Simulation summary

tetragonal RaFeO3 (P4/mbm)
functional: r2SCAN
E_f: -2.07 eV/atom

simmonsite Na2LiAlF6
functional: diffusion Monte Carlo on cohesion (with LDA's fixed nodes)
atomisation energy per atom calculated with diffusion QMC: 4.755 eV/atom

Ti2CS (P63/mmc)
functional: r2SCAN
G: 140.9 GPa
E-modulus: 338 GPa
observed: shear modulus 125 GPa (hexagonal 211 MAX phase, ceramic, 300 K, ultrasonic echo-pulse), Young's modulus 316 GPa (polycrystal)

ZrTaSe4 (P2/m)
functional: r2SCAN+rVV10
ρ_calc: 6.88 g/cc
decomposition energy (negative if stable): 38 meV atom⁻¹
E_coh: 5.40 eV/atom
DOS(EF): 0.35 per eV per atom

ScVO3 (Ibca)
functional: r2SCAN+U
E_f: -3.22 eV/atom

Rb2TeS4 (C2/m)
functional: r2SCAN+rVV10
mean atomic volume: 28.8 Å^3/atom

Fe5Ni4 (I4/mmm)
functional: r2SCAN
ρ_calc: 8.37 g/cc
decomposition energy (negative if stable): 43 meV atom⁻¹
E_coh: 4.71 eV/atom
DOS(EF): 0.43 per eV per atom

orthorhombic Ti3Sn2O10 (Cmm2)
functional: r2SCAN
net spin moment: 0.00 μB/atom

Ca2AuSi2 (Immm)
functional: r2SCAN
net spin moment: 0.00 μB/atom

triclinic Gd3CuO6 (P-1)
functional: r2SCAN+U+rVV10
E_f: -3.03 eV/atom

rhombohedral Pr5Fe2B6(0001) slab (R-3m)
functional: r2SCAN
WF: 2.95 eV

monoclinic Zn2Si2AsP3 (C2)
functional: derived from G0W0@HSE06
G₀W₀ quasiparticle gap opening relative to HSE06: 0.30 eV

orthorhombic HfV2O6 (Pbcn)
functional: r2SCAN+U
bulk modulus K: 185 GPa

triclinic K3NS2O6·H2O (P-1)
functional: HSE06
theoretical electronic band gap: 6.55 eV

6H-Ba3Cr2MoO9
functional: r2SCAN
G: 86 GPa
E-modulus: 215 GPa

orthorhombic InOF(011) slab (Fddd)
functional: r2SCAN
surface formation energy: 0.89 J/m^2